crystal  space group  system  measured  theory  result
Cd2HgS2Se  I-4m2  -  -  PBEsol  computed band gap 0.27 eV
Nb2Hf2C3  I4/mmm  on the lattice of Nb2W2C3  -  PBE  density of states within about 0.2 eV of the Fermi level 0.575 states/eV per atom
MgO  No. 225  -  volume 9.34 Å³/atom (296 K, diffraction)  vdW-DF  volume 10.0 Å³/atom
zinc-blende BP  F-43m  +1.5% biaxial strain in the (110) plane  unstrained BP (zincblende, F-43m): electron mass 0.67 m_e (300 K)  PBEsol  electron effective mass 0.31 m_e
Pt  Fm-3m  -  bulk modulus 288.4 GPa (extrapolated to 0 K)  PBE  bulk modulus 250 GPa
hcp Y  P63/mmc  +1.5% biaxial strain in the (0001) plane  unstrained Y (α, P63/mmc): resistivity 60.2 μΩ cm (293 K)  r²SCAN  resistivity at 300 K 54.2 μΩ cm
AlB2-type TiB2  P6/mmm  -  volume 8.55 Å³/atom (diffraction)  PBEsol  volume 8.4 Å³/atom
inverse perovskite Sr3NSb  -  -  optical gap 1.15 eV (at an unstated temperature, by diffuse reflectance, on a powder)  GW (G₀W₀@PBE)  computed band gap 0.49 eV
Ru2CuAl  No. 25  -  -  r²SCAN  lowest optical phonon at the zone centre (negative if imaginary) 92.56 cm⁻¹
Au  No. 225  -  volume 16.88 Å³/atom (293 K, diffraction)  MACE-MPA-0 (machine-learned potential)  volume 18.1 Å³/atom
InB2N2P  No. 156  -  -  PBEsol  electron effective mass 0.22 m_e
RuAgCu2  I-4m2  -  -  PBEsol  density of states within about 0.2 eV of the Fermi level 1.036 states/eV per atom; mean Fermi velocity 1.728 10⁵ m/s; spin polarisation near the Fermi level -38.38 %; shear modulus (Hill average) 38.10 GPa; Young's modulus (Hill average) 106.8 GPa; elastic constant C11 194.7 GPa
TaHf2C3  P-3m1  on the lattice of TaNb2C3  -  PBEsol  mean distance to the nearest neighbour 2.212 Å; mean distance from the Hf site to its 6 nearest neighbours 2.240 Å
NaInO2  R-3m  +2.4% biaxial strain in the (0001) plane  unstrained NaInO2 (R-3m): band gap 3.85 eV (powder, diffuse reflectance)  AM05  computed smallest direct gap 1.993 eV
ordered Ge0.5Si0.5C  No. 187  -3% strain applied along the [1-100] axis  -  PET-OMat-S+D3(BJ) (machine-learned potential)  energy relative to the unstrained cell 14.21 meV/atom; uniaxial stress, positive in tension -11.27 GPa
Ba4TeS3  Pm-3m  -  -  PBEsol  volume 34.5 Å³/atom